Benchmark for HoRhSn (P-62m)

Volume
- calculated, PBE: 21.02 Å³/atom
- calculated, r2SCAN: 20.57 Å³/atom
- experiment: 20.66 Å³/atom (diffraction)